Relaxed structures from a DFT study of Y on Si's site in Si3N4 (P63/m)

They can include metastable forms and reference structures, such as a clean host or a free molecule. Learned potentials proposed many of the starting structures, and made any amorphous part.

A periodic cell (N48Si35Y, charge -3), relaxed in r2SCAN with forces of up to 0.37 eV/Å left:
84
Lattice="3.8028 -6.5866 5.8122 -7.6055 0 5.8122 -3.8028 -6.5866 -5.8122" pbc="T T T"
N -2.797 -8.732 -2.174
N -6.329 -6.432 -2.205
N -2.362 -4.569 -2.155
Si -3.992 -3.968 -2.035
N -1.164 -11.086 -1.177
Si -6.216 -5.473 -0.795
Si -3.595 -9.286 -0.722
N -5.162 -8.524 -0.72
N -9.002 -6.815 -0.748
N -1.497 -6.74 -0.746
Si -1.559 -5.027 -0.714
N -1.388 -2.033 -0.729
N -4.765 -4.547 -0.603
Y -0.48 -10.448 0.731
N -7.589 -8.77 0.695
N -2.728 -8.778 0.731
N 0.051 -8.358 0.748
Si -6.006 -8.084 0.724
Si -8.973 -7.723 0.726
Si -1.404 -7.608 0.745
N -6.238 -6.38 0.735
Si -2.268 -1.665 0.729
N -2.371 -4.591 0.765
Si -4.008 -4.022 0.794
N -3.854 -2.332 0.752
Si -2.427 -11.944 1.932
Si -5.408 -11.677 2.167
N -3.878 -10.969 2.172
Si -3.593 -9.291 2.181
N -5.162 -8.515 2.183
N -8.979 -6.807 2.204
N -1.519 -6.748 2.238
Si -6.231 -5.453 2.195
Si -9.16 -5.071 2.186
Si -1.551 -5.035 2.224
N -4.795 -4.504 2.225
N -7.566 -4.386 2.24
N 0.041 -4.387 2.197
Si -7.394 -2.673 2.194
Si 0.222 -2.674 2.191
N -1.383 -2.035 2.185
Si 1.449 -5.412 2.262
N -1.129 -11.152 2.621
Si -7.79 -10.5 3.507
N -6.207 -11.201 3.613
N -7.587 -8.774 3.63
N -2.796 -8.763 3.634
Si 1.562 -8.092 3.639
Si -1.385 -7.758 3.645
N 1.311 -6.419 3.643
Si -3.997 -3.917 3.621
N -6.574 -2.179 3.645
N -3.798 -2.224 3.599
Si -2.219 -1.499 3.622
Si -5.159 -1.165 3.621
N -0.018 -8.822 3.687
Si -6.001 -8.098 3.657
Si -8.984 -7.743 3.652
N -6.202 -6.38 3.669
N -2.425 -4.602 3.65
N -3.758 -10.977 5.046
N -4.812 -4.362 5.041
Si -5.349 -11.666 5.077
Si -3.583 -9.274 5.088
N -5.148 -8.529 5.101
N -1.457 -6.821 5.099
Si -6.177 -5.402 5.109
Si -1.604 -5.093 5.091
N -7.567 -4.384 5.127
N -0.077 -4.382 5.066
Si -7.388 -2.665 5.093
Si 1.377 -5.351 5.322
N -6.049 -11.287 6.537
N -2.783 -8.788 6.548
Si -1.355 -7.781 6.542
N 1.153 -6.631 6.53
N -2.456 -4.646 6.524
Si -3.999 -3.894 6.477
N -6.586 -2.147 6.546
Si -5.958 -7.985 6.56
N -5.999 -6.269 6.56
N -4.806 -4.34 7.882
N -5.156 -8.536 8.007
N -1.453 -6.82 7.981

A periodic cell (N48Si35Y, charge -2, atomic moments summing to 0.5 μB), relaxed in r2SCAN with forces of up to 0.18 eV/Å left:
84
Lattice="3.8028 -6.5866 5.8122 -7.6055 0 5.8122 -3.8028 -6.5866 -5.8122" pbc="T T T"
N -2.79 -8.739 -2.177
N -6.315 -6.449 -2.166
N -2.377 -4.568 -2.17
Si -4.005 -3.961 -2.048
N -1.195 -11.078 -1.159
N -8.995 -6.811 -0.752
Si -6.205 -5.456 -0.754
Si -3.577 -9.295 -0.726
N -5.154 -8.546 -0.717
N -1.492 -6.739 -0.745
Si -1.566 -5.024 -0.726
N -1.377 -2.001 -0.744
N -4.768 -4.498 -0.6
Y -0.484 -10.452 0.729
N -7.588 -8.767 0.696
N -2.713 -8.805 0.727
N 0.056 -8.395 0.748
Si -5.999 -8.095 0.727
Si -8.971 -7.718 0.724
Si -1.39 -7.623 0.737
N -6.212 -6.383 0.737
N -3.814 -2.242 0.74
Si -2.215 -1.582 0.722
N -2.371 -4.573 0.753
Si -3.987 -3.953 0.786
Si -2.471 -12.023 2.145
Si -5.423 -11.672 2.164
N -3.868 -10.989 2.159
Si -3.582 -9.297 2.179
N -5.158 -8.541 2.177
N -8.979 -6.805 2.202
N -1.515 -6.746 2.221
Si -6.214 -5.444 2.188
Si 1.437 -5.408 2.207
Si -9.161 -5.071 2.173
Si -1.559 -5.032 2.21
N -4.796 -4.456 2.206
N -7.562 -4.39 2.228
N 0.037 -4.382 2.193
Si -7.387 -2.679 2.185
Si 0.23 -2.667 2.184
N -1.37 -2.005 2.184
N -1.177 -11.116 2.609
Si -7.804 -10.501 3.514
N -6.218 -11.207 3.614
N -7.588 -8.778 3.634
N -2.793 -8.76 3.63
Si -5.996 -8.104 3.646
Si 1.564 -8.126 3.612
Si -1.386 -7.754 3.629
N 1.293 -6.437 3.598
N -2.421 -4.593 3.644
Si -3.998 -3.912 3.617
N -6.57 -2.173 3.632
N -3.795 -2.219 3.599
Si -2.212 -1.534 3.636
Si -5.159 -1.162 3.62
N -0.02 -8.822 3.665
Si -8.981 -7.74 3.65
N -6.183 -6.38 3.651
N -3.758 -10.981 5.038
N -4.815 -4.361 5.036
Si -5.357 -11.665 5.081
Si -3.584 -9.275 5.079
N -5.146 -8.536 5.09
N -1.431 -6.814 5.09
Si -6.182 -5.402 5.088
Si 1.334 -5.433 5.105
Si -1.614 -5.087 5.087
N -7.572 -4.379 5.108
N -0.065 -4.402 5.077
Si -7.382 -2.66 5.083
N -6.065 -11.277 6.533
N -2.776 -8.787 6.538
Si -5.959 -7.999 6.542
Si -1.377 -7.769 6.533
N 1.381 -6.474 6.529
N -6.016 -6.278 6.536
N -2.457 -4.642 6.52
Si -4.004 -3.891 6.472
N -6.582 -2.146 6.538
N -4.804 -4.353 7.882
N -5.148 -8.537 7.991
N -1.426 -6.812 7.974

A periodic cell (N48Si35Y, charge -3), relaxed in r2SCAN with forces of up to 0.29 eV/Å left:
84
Lattice="3.8028 -6.5866 5.8122 -7.6055 0 5.8122 -3.8028 -6.5866 -5.8122" pbc="T T T"
N -6.375 -6.419 -2.158
N -2.368 -4.555 -2.181
N -2.837 -8.725 -2.099
Si -1.431 -7.755 -2.109
Si -4.021 -3.984 -2.105
N -1.14 -11.203 -1.074
N -5.211 -8.482 -0.888
N -1.368 -1.918 -0.765
N -8.963 -6.82 -0.736
N -1.437 -6.688 -0.731
Si -6.205 -5.489 -0.702
Si -1.555 -4.985 -0.725
N -4.772 -4.492 -0.641
Si -3.719 -9.244 -0.465
Y -0.386 -10.314 0.705
N -2.397 -8.858 0.709
N -7.508 -8.786 0.721
Si -5.792 -8.232 0.743
Si -8.888 -7.743 0.745
Si -1.275 -7.567 0.744
N -2.37 -4.53 0.743
N -3.792 -2.194 0.694
Si -2.21 -1.483 0.682
N 0.206 -8.271 0.831
N -6.126 -6.441 0.753
Si -3.985 -3.915 0.753
Si -3.738 -9.238 1.923
N -3.853 -10.987 2.149
N -1.372 -1.924 2.116
Si -2.516 -12.035 2.23
Si -5.41 -11.661 2.164
N -8.939 -6.828 2.23
N -1.495 -6.7 2.217
Si -6.178 -5.482 2.187
Si 1.42 -5.348 2.184
Si -9.126 -5.095 2.185
Si -1.561 -4.996 2.207
N -7.529 -4.407 2.223
N -4.782 -4.44 2.186
N 0.027 -4.327 2.188
Si -7.338 -2.698 2.178
Si 0.23 -2.599 2.236
N -5.252 -8.5 2.38
N -1.106 -11.209 2.484
N -2.814 -8.776 3.54
N 1.257 -6.441 3.528
N -3.809 -2.197 3.529
Si -2.246 -1.494 3.548
N -6.211 -11.213 3.631
Si -7.814 -10.52 3.571
N -0.031 -8.837 3.613
Si 1.559 -8.133 3.576
Si -1.433 -7.772 3.587
N -2.42 -4.571 3.643
Si -3.993 -3.884 3.605
N -6.552 -2.171 3.639
Si -5.16 -1.15 3.619
N -6.203 -6.337 3.701
N -7.636 -8.799 3.804
Si -6.056 -8.064 3.777
Si -3.558 -9.27 5.011
Si 1.281 -5.476 4.99
N -4.805 -4.304 5.035
Si -5.331 -11.674 5.089
N -3.741 -10.986 5.06
N -5.1 -8.497 5.145
N -1.442 -6.819 5.061
Si -6.179 -5.326 5.088
Si -1.606 -5.086 5.081
N -0.051 -4.41 5.077
N -7.574 -4.314 5.124
Si -7.371 -2.599 5.104
N -6.033 -11.283 6.548
N -2.745 -8.808 6.514
Si -1.381 -7.754 6.515
N 1.353 -6.361 6.516
N -5.946 -6.191 6.529
N -2.467 -4.679 6.52
Si -3.987 -3.877 6.493
Si -5.823 -7.904 6.58
N -6.554 -2.117 6.563
N -4.804 -4.315 7.925
N -5.067 -8.5 8.012
N -1.436 -6.805 7.968

A periodic cell (N48Si35Y, charge -3), relaxed in r2SCAN with forces of up to 0.24 eV/Å left:
84
Lattice="3.8028 -6.5866 5.8122 -7.6055 0 5.8122 -3.8028 -6.5866 -5.8122" pbc="T T T"
Si -3.995 -4.113 -2.319
N -2.775 -8.721 -2.174
N -6.257 -6.431 -2.166
N -2.188 -4.411 -2.063
N -1.239 -11.047 -1.076
N -8.962 -6.794 -0.761
Si -6.16 -5.419 -0.753
Si -3.566 -9.271 -0.722
N -5.156 -8.558 -0.73
N -1.431 -6.729 -0.733
Si -1.486 -5.005 -0.681
N -4.696 -4.534 -0.712
N -1.335 -1.914 -0.727
N -2.726 -8.777 0.696
N -7.574 -8.75 0.699
N 0.046 -8.514 0.713
Si -8.945 -7.68 0.734
Si -1.374 -7.665 0.725
N -6.184 -6.381 0.719
Si -3.939 -3.929 0.681
N -3.76 -2.188 0.71
Si -2.173 -1.472 0.723
Si -5.95 -8.109 0.753
N -2.334 -4.558 0.763
Y -0.435 -10.608 0.884
N -4.071 -11.058 2.063
N -4.771 -4.415 2.132
Si -3.366 -9.463 2.237
N -5.108 -8.593 2.172
N -8.979 -6.767 2.208
N -1.425 -6.752 2.199
Si -6.191 -5.426 2.161
Si -9.211 -5.017 2.223
Si -1.548 -5.046 2.205
N -7.537 -4.383 2.211
N 0.041 -4.366 2.207
Si -7.374 -2.684 2.181
Si 0.249 -2.644 2.185
N -1.347 -1.956 2.176
Si -2.668 -12.004 2.259
N -1.871 -10.548 2.586
N -6.297 -11.25 3.628
Si -7.855 -10.479 3.558
N -0.02 -8.863 3.615
N -7.585 -8.764 3.61
Si 1.556 -8.194 3.602
Si -5.958 -8.122 3.602
Si -1.352 -7.763 3.629
Si -8.962 -7.71 3.648
N 1.301 -6.464 3.555
N -6.139 -6.378 3.621
N -2.419 -4.609 3.631
Si -3.988 -3.904 3.574
N -6.565 -2.176 3.639
N -3.781 -2.203 3.585
Si -2.193 -1.533 3.635
Si -5.165 -1.17 3.625
N -2.876 -8.542 3.689
Si -5.318 -11.638 5.049
N -3.719 -10.943 4.979
Si 1.284 -5.468 4.982
N -4.814 -4.338 5.002
Si -3.585 -9.218 5.074
N -5.176 -8.564 5.087
N -1.338 -6.793 5.096
Si -6.152 -5.411 5.062
Si -1.626 -5.085 5.088
N -0.066 -4.391 5.071
Si -7.363 -2.646 5.098
N -7.498 -4.363 5.176
N -5.974 -11.223 6.502
N -2.762 -8.775 6.535
Si -5.98 -8.051 6.528
Si -1.361 -7.771 6.522
N -6.038 -6.315 6.509
N -2.555 -4.706 6.482
Si -4.042 -3.863 6.463
N -6.557 -2.117 6.546
N 1.445 -6.314 6.55
N -4.831 -4.347 7.895
N -5.13 -8.533 7.977
N -1.462 -6.842 7.976
Si -6.187 -5.421 7.973
Si -1.777 -5.136 7.958

A periodic cell (N96Si71Y, charge -3), relaxed in r2SCAN with forces of up to 0.16 eV/Å left:
168
Lattice="0 13.1731 0 11.4083 6.5866 0 -3.8028 6.5866 -11.6244" pbc="T T T"
N -2.262 8.508 -10.9
N 1.044 10.963 -10.905
N 3.801 10.987 -10.901
Si 5.385 11.696 -10.907
Si -2.036 11.846 -10.894
Si 2.413 12.015 -10.909
N 5.167 13.406 -10.907
N -2.141 13.57 -10.907
N 1.295 15.081 -10.912
Si -0.22 15.898 -10.914
Y 7.17 16.017 -10.912
N 5.183 17.494 -10.907
N -2.765 17.649 -10.897
N 0.072 17.576 -10.901
N 7.801 18.045 -10.861
Si 1.784 18.128 -10.895
Si -1.297 18.624 -10.896
Si 6.326 18.767 -10.893
N 1.462 19.927 -10.891
N 5.206 21.803 -10.89
Si 3.599 22.441 -10.888
Si 3.854 17.096 -9.717
N 6.226 11.243 -9.451
N 2.351 12.952 -9.453
Si 2.168 14.683 -9.467
N -1.367 6.376 -9.416
Si -1.558 8.105 -9.446
N 0.045 8.779 -9.403
Si 0.242 10.484 -9.438
N -1.287 11.276 -9.434
Si 5.076 14.3 -9.374
Si -2.389 14.418 -9.447
N 3.729 15.346 -9.449
N -1.032 15.473 -9.433
N 6.136 19.645 -9.413
Si 1.399 20.882 -9.446
Si 6.019 21.345 -9.425
N 2.805 21.912 -9.441
N 7.614 22.014 -9.445
Si 7.823 23.733 -9.447
N 2.369 17.879 -9.272
N 6.453 15.177 -9.107
N 4.755 17.598 -8.065
Si -1.395 5.456 -7.962
N -2.407 8.581 -7.971
Si 3.577 9.254 -7.987
N 1.036 10.984 -7.975
N 3.778 10.958 -8.007
N 8.601 11.039 -7.972
Si 5.361 11.637 -7.992
Si -2.24 11.666 -8.036
Si 2.419 12.022 -7.995
N -2.406 13.406 -8.031
N 1.34 15.14 -8.007
Si -0.209 15.901 -7.997
N 7.574 17.55 -8.015
Si 6.147 18.586 -8.031
N 5.182 21.786 -7.971
N 1.371 6.841 -7.938
N 5.05 13.313 -7.929
Si 7.365 15.808 -7.899
N -0.022 17.602 -7.905
Si 1.551 18.303 -7.888
N -1.399 11.23 -6.564
N 6.216 11.209 -6.55
N 2.359 12.981 -6.551
Si 2.207 14.712 -6.569
N -1.037 15.365 -6.577
N 3.789 15.392 -6.56
Si 3.994 17.117 -6.61
N 6.177 19.555 -6.559
Si 8.975 20.925 -6.568
N -1.43 6.401 -6.502
Si 1.356 7.778 -6.508
Si -1.601 8.125 -6.517
N -0.018 8.815 -6.491
N 2.776 8.764 -6.531
Si 0.187 10.525 -6.542
Si 7.802 10.512 -6.52
Si 5.156 14.338 -6.537
N 2.403 17.811 -6.471
Si 6.007 21.279 -6.538
N 7.595 21.966 -6.544
N 6.588 15.318 -6.433
N -0.02 4.405 -5.056
Si -1.409 5.439 -5.052
N 1.383 6.813 -5.06
N 5.165 8.562 -5.089
Si 3.586 9.275 -5.095
N 0.995 11.021 -5.087
N 3.781 10.992 -5.124
N 8.6 11.008 -5.062
Si 5.373 11.675 -5.116
Si 2.402 12.038 -5.103
N 5.167 13.393 -5.081
N 1.371 15.168 -5.122
N 8.985 15.163 -5.054
Si -0.219 15.859 -5.141
N 4.794 17.602 -5.116
N 7.587 17.57 -5.08
Si 9.173 18.254 -5.109
Si 6.197 18.609 -5.109
N 8.983 19.971 -5.126
Si 1.571 5.085 -5.04
Si 7.394 15.85 -5.031
N 6.166 6.384 -3.653
N 6.204 11.218 -3.692
N 2.372 12.995 -3.662
Si 2.2 14.721 -3.659
N -1.023 15.318 -3.745
N 3.784 15.404 -3.679
Si 3.993 17.114 -3.656
N 10.015 17.793 -3.659
Si 8.958 20.918 -3.663
N 2.407 4.647 -3.594
Si 1.374 7.758 -3.613
Si 6.005 8.113 -3.635
N -0.005 8.798 -3.61
N 2.768 8.786 -3.649
N 7.588 8.798 -3.645
Si 0.192 10.516 -3.636
Si 7.796 10.524 -3.567
N 9.98 12.968 -3.599
Si 5.156 14.364 -3.646
Si 9.817 14.693 -3.611
N 6.581 15.345 -3.6
Si -0.244 2.633 -2.28
N 3.78 11.017 -2.275
Si 5.355 11.718 -2.277
N 8.848 19.898 -2.268
Si 6.221 5.432 -2.201
N 1.404 6.822 -2.154
N 5.139 8.546 -2.198
Si 3.593 9.315 -2.215
N 0.994 11.047 -2.195
Si 2.41 12.048 -2.205
N 5.17 13.427 -2.215
N 1.391 15.168 -2.204
N 8.99 15.199 -2.179
Si 7.383 15.836 -2.157
N 7.582 17.541 -2.175
N 4.835 17.575 -2.213
Si 9.162 18.223 -2.209
N -0.032 4.375 -2.128
Si 1.565 5.08 -2.131
N 8.556 11.008 -2.112
Si 9.949 11.996 -2.13
N 10.249 8.582 -1.08
N 6.173 11.295 -0.893
Si 8.873 7.71 -0.818
N 2.772 8.889 -0.774
N 2.438 12.964 -0.751
N 3.846 15.368 -0.769
Si 4.043 3.9 -0.748
N 2.507 4.686 -0.73
N 6.157 6.365 -0.743
Si 1.416 7.834 -0.739
Si 5.966 8.095 -0.733
N 0.011 8.845 -0.72
N 7.526 8.76 -0.743
Si 0.216 10.564 -0.722
N 9.955 13.058 -0.75
Si 5.199 14.297 -0.711
Si 2.245 14.693 -0.729
Si 9.827 14.759 -0.728
N 6.607 15.324 -0.707
N 10.025 17.831 -0.742
Si 7.657 10.508 -0.456

A periodic cell (N96Si71Y, charge -2, atomic moments summing to 0.5 μB), relaxed in r2SCAN with forces of up to 0.11 eV/Å left:
168
Lattice="0 13.1731 0 11.4083 6.5866 0 -3.8028 6.5866 -11.6244" pbc="T T T"
N -2.283 8.483 -10.902
N 3.776 10.941 -10.893
N 1.017 10.973 -10.9
Si 5.372 11.608 -10.899
Si -2.158 11.771 -10.9
Si 2.411 12 -10.902
N 5.162 13.301 -10.903
N -2.211 13.502 -10.906
N 1.311 15.116 -10.909
Si -0.231 15.88 -10.917
Y 7.101 15.904 -10.902
N 4.884 17.547 -10.9
N -2.793 17.621 -10.899
N 0.003 17.587 -10.907
N 7.659 17.964 -10.888
Si 1.595 18.251 -10.898
Si -1.378 18.636 -10.901
Si 6.207 18.73 -10.893
N 1.397 19.971 -10.891
N 5.197 21.767 -10.888
Si 3.59 22.408 -10.881
N 2.355 12.952 -9.456
Si 5.126 14.337 -9.475
Si 2.164 14.677 -9.464
N 3.718 15.364 -9.45
N 2.441 17.807 -9.452
N -1.382 6.372 -9.421
Si -1.574 8.104 -9.446
N 0.026 8.786 -9.396
Si 0.208 10.496 -9.44
N -1.351 11.24 -9.446
N 6.215 11.18 -9.435
Si -2.394 14.375 -9.448
N -1.03 15.429 -9.448
Si 4.018 17.055 -9.448
N 6.097 19.611 -9.404
Si 1.38 20.911 -9.433
Si 6.014 21.323 -9.421
N 2.803 21.892 -9.432
N 7.614 21.975 -9.442
Si 7.814 23.695 -9.442
N 6.424 15.246 -9.009
Si -1.371 5.435 -7.98
N -2.396 8.575 -7.959
Si 3.587 9.244 -7.983
N 3.778 10.947 -7.998
N 1.02 10.991 -7.986
N 8.623 11.014 -7.985
Si 5.361 11.643 -7.987
Si -2.222 11.657 -8.008
Si 2.421 12.012 -7.999
N 5.073 13.32 -7.971
N -2.399 13.39 -8.015
N 1.353 15.13 -8.002
Si -0.205 15.871 -8.012
N 0.018 17.577 -7.981
N 4.8 17.599 -7.99
N 7.595 17.561 -7.961
Si 1.609 18.245 -7.991
Si 6.208 18.606 -7.992
N 1.416 19.964 -7.978
N 5.187 21.766 -7.965
Si 7.397 15.82 -7.847
Si 5.194 14.311 -6.559
Si 2.228 14.689 -6.568
N -1.026 15.354 -6.592
N 3.814 15.366 -6.557
Si 8.985 20.914 -6.552
N -1.4 6.382 -6.524
Si 1.381 7.738 -6.528
Si -1.58 8.109 -6.52
N 2.789 8.742 -6.532
N 0.011 8.783 -6.509
Si 0.204 10.502 -6.541
Si 7.809 10.505 -6.539
N -1.379 11.211 -6.546
N 6.222 11.198 -6.538
N 2.374 12.962 -6.549
Si 4.018 17.078 -6.542
N 2.433 17.787 -6.535
N 6.19 19.555 -6.531
Si 6.018 21.281 -6.528
N 7.607 21.96 -6.54
N 6.605 15.314 -6.397
Si -0.195 15.839 -5.165
N 0.003 4.387 -5.105
Si 1.594 5.062 -5.084
Si -1.379 5.428 -5.078
N 1.411 6.787 -5.077
N 5.181 8.557 -5.079
Si 3.596 9.258 -5.092
N 1.012 11 -5.087
N 3.797 10.972 -5.101
N 8.618 11.007 -5.088
Si 5.388 11.655 -5.088
Si 2.417 12.017 -5.101
N 5.197 13.37 -5.079
N 1.398 15.154 -5.125
N 9.004 15.153 -5.057
N 4.818 17.586 -5.087
N 7.605 17.558 -5.054
Si 9.192 18.246 -5.09
Si 6.223 18.6 -5.082
N 8.999 19.963 -5.107
Si 7.411 15.837 -5.005
N -1.004 15.318 -3.776
N 2.396 12.969 -3.655
Si 2.223 14.697 -3.661
N 3.815 15.369 -3.661
N 2.427 4.621 -3.629
N 6.176 6.376 -3.634
Si 1.384 7.743 -3.629
Si 6.02 8.101 -3.629
N 0.01 8.785 -3.619
N 2.778 8.771 -3.647
N 7.608 8.782 -3.638
Si 0.205 10.505 -3.634
Si 7.814 10.495 -3.634
N 6.227 11.196 -3.638
N 10.002 12.967 -3.628
Si 5.185 14.32 -3.634
Si 9.831 14.694 -3.617
N 6.595 15.323 -3.579
Si 4.013 17.085 -3.635
N 10.03 17.79 -3.638
Si 8.992 20.901 -3.624
Si -0.21 2.647 -2.326
N -0.009 4.387 -2.203
Si 1.583 5.068 -2.168
Si 6.225 5.426 -2.181
N 1.415 6.804 -2.171
N 5.149 8.539 -2.195
Si 3.594 9.285 -2.208
N 1.018 11.014 -2.189
N 3.817 10.99 -2.213
N 8.599 11.014 -2.186
Si 5.409 11.658 -2.18
Si 2.43 12.023 -2.198
Si 10.011 12.017 -2.171
N 5.214 13.374 -2.179
N 1.405 15.159 -2.22
N 8.996 15.182 -2.182
N 7.583 17.535 -2.161
N 4.824 17.58 -2.189
Si 9.165 18.231 -2.188
N 8.875 19.909 -2.212
Si 7.394 15.83 -2.146
N 10.218 8.667 -1.166
N 2.773 8.843 -0.764
N 2.421 12.959 -0.757
N 9.904 13.023 -0.758
N 3.83 15.373 -0.776
Si 4.012 3.909 -0.735
N 2.451 4.651 -0.729
N 6.157 6.366 -0.726
Si 8.924 7.749 -0.707
Si 1.411 7.788 -0.737
Si 5.962 8.09 -0.73
N 0.011 8.802 -0.724
N 7.517 8.777 -0.737
Si 0.209 10.522 -0.732
Si 7.819 10.468 -0.726
N 6.242 11.22 -0.72
Si 5.183 14.323 -0.727
Si 2.23 14.691 -0.733
Si 9.82 14.736 -0.729
N 6.607 15.303 -0.703
N 10.018 17.768 -0.739

A periodic cell (N48Si35Y, charge -2, net moment 1 μB), relaxed in HSE06 with forces of up to 0.21 eV/Å left:
84
Lattice="3.8028 -6.5866 5.8122 -7.6055 0 5.8122 -3.8028 -6.5866 -5.8122" pbc="T T T"
N -2.791 -8.738 -2.176
N -6.316 -6.451 -2.163
N -2.378 -4.569 -2.174
Si -4.007 -3.962 -2.044
N -1.188 -11.083 -1.153
Si -6.208 -5.459 -0.752
Si -3.572 -9.297 -0.724
N -5.148 -8.548 -0.716
N -8.995 -6.811 -0.75
N -1.489 -6.737 -0.748
Si -1.569 -5.021 -0.727
N -1.378 -1.998 -0.742
N -4.774 -4.499 -0.598
Y -0.496 -10.458 0.729
N -7.585 -8.767 0.697
N -2.707 -8.807 0.728
N 0.056 -8.4 0.746
Si -5.996 -8.098 0.727
Si -8.969 -7.722 0.724
Si -1.389 -7.619 0.735
N -6.211 -6.386 0.739
N -3.813 -2.24 0.74
Si -2.217 -1.579 0.723
N -2.373 -4.57 0.752
Si -3.989 -3.95 0.786
Si -2.471 -12.027 2.149
Si -5.421 -11.669 2.166
N -3.864 -10.99 2.16
Si -3.578 -9.298 2.177
N -5.154 -8.541 2.178
N -8.98 -6.806 2.199
N -1.511 -6.745 2.22
Si -6.216 -5.445 2.19
Si 1.434 -5.408 2.209
Si -9.16 -5.071 2.171
Si -1.56 -5.03 2.208
N -4.798 -4.458 2.206
N -7.563 -4.388 2.226
N 0.035 -4.381 2.192
Si -7.387 -2.677 2.186
Si 0.229 -2.667 2.184
N -1.37 -2.003 2.185
N -1.171 -11.122 2.602
Si -7.806 -10.503 3.511
N -6.218 -11.206 3.616
N -7.589 -8.779 3.637
N -2.794 -8.756 3.63
Si -5.997 -8.107 3.644
Si 1.562 -8.129 3.613
Si -1.383 -7.752 3.628
Si -8.98 -7.74 3.648
N 1.292 -6.44 3.595
N -2.421 -4.595 3.643
Si -3.999 -3.911 3.616
N -6.57 -2.169 3.632
N -3.794 -2.219 3.601
Si -2.21 -1.536 3.639
Si -5.156 -1.161 3.621
N -0.022 -8.824 3.66
N -6.184 -6.383 3.652
N -3.758 -10.979 5.041
N -4.815 -4.363 5.036
Si -5.355 -11.665 5.081
Si -3.583 -9.273 5.08
N -5.149 -8.537 5.09
N -1.431 -6.812 5.089
Si -6.186 -5.4 5.086
Si 1.335 -5.438 5.102
Si -1.612 -5.085 5.087
N -7.574 -4.377 5.106
N -0.06 -4.403 5.078
Si -7.383 -2.659 5.082
N -6.074 -11.281 6.531
N -2.777 -8.782 6.539
Si -5.958 -7.996 6.542
Si -1.374 -7.766 6.534
N 1.377 -6.47 6.53
N -6.018 -6.274 6.535
N -2.454 -4.64 6.521
Si -4.003 -3.89 6.472
N -6.584 -2.144 6.538
N -4.806 -4.356 7.88
N -5.151 -8.539 7.99
N -1.425 -6.809 7.975

A periodic cell (N48Si35Y, charge -3), relaxed in HSE06:
84
Lattice="3.8028 -6.5866 5.8122 -7.6055 0 5.8122 -3.8028 -6.5866 -5.8122" pbc="T T T"
N -6.367 -6.417 -2.157
N -2.372 -4.557 -2.182
N -2.84 -8.723 -2.1
Si -1.433 -7.757 -2.111
Si -4.026 -3.979 -2.104
N -1.143 -11.185 -1.064
N -5.212 -8.477 -0.884
N -1.367 -1.923 -0.765
N -8.962 -6.819 -0.735
N -1.438 -6.691 -0.731
Si -6.205 -5.486 -0.701
Si -1.559 -4.987 -0.726
N -4.773 -4.488 -0.639
Si -3.721 -9.245 -0.461
Y -0.388 -10.315 0.704
N -2.397 -8.862 0.711
N -7.51 -8.783 0.721
Si -5.799 -8.231 0.744
Si -8.891 -7.742 0.747
Si -1.268 -7.574 0.742
N -2.373 -4.533 0.744
N -3.792 -2.193 0.695
Si -2.208 -1.485 0.683
N 0.208 -8.289 0.826
N -6.13 -6.44 0.753
Si -3.986 -3.913 0.756
Si -3.737 -9.237 1.92
N -1.369 -1.928 2.117
Si -2.514 -12.034 2.229
Si -5.407 -11.659 2.165
N -3.851 -10.985 2.153
N -8.941 -6.826 2.229
N -1.49 -6.704 2.214
Si -6.183 -5.482 2.188
Si 1.421 -5.351 2.185
Si -9.131 -5.094 2.181
Si -1.56 -4.998 2.206
N -7.533 -4.407 2.223
N -4.785 -4.441 2.187
N 0.028 -4.331 2.189
Si -7.336 -2.699 2.178
Si 0.233 -2.603 2.237
N -5.249 -8.493 2.376
N -1.112 -11.189 2.477
N -2.817 -8.774 3.542
N 1.263 -6.442 3.531
N -3.81 -2.198 3.534
Si -2.246 -1.494 3.546
N -6.213 -11.215 3.629
Si -7.816 -10.518 3.57
N -0.031 -8.835 3.611
Si 1.558 -8.136 3.577
Si -1.434 -7.773 3.588
N -2.419 -4.574 3.644
Si -3.992 -3.885 3.606
N -6.552 -2.168 3.641
Si -5.159 -1.147 3.618
N -6.205 -6.339 3.699
N -7.637 -8.797 3.8
Si -6.057 -8.067 3.777
Si -3.553 -9.27 5.012
Si 1.285 -5.476 4.992
N -4.805 -4.308 5.036
Si -5.334 -11.674 5.09
N -3.743 -10.986 5.059
N -5.099 -8.501 5.144
N -1.437 -6.818 5.059
Si -6.182 -5.329 5.087
Si -1.601 -5.086 5.083
N -0.047 -4.409 5.077
N -7.577 -4.316 5.121
Si -7.37 -2.603 5.105
N -6.047 -11.286 6.545
N -2.745 -8.805 6.516
Si -1.379 -7.752 6.513
N 1.362 -6.362 6.516
N -5.945 -6.191 6.529
N -2.461 -4.671 6.521
Si -3.986 -3.875 6.493
Si -5.823 -7.907 6.579
N -6.555 -2.117 6.563
N -4.802 -4.321 7.923
N -5.068 -8.505 8.012
N -1.432 -6.803 7.967
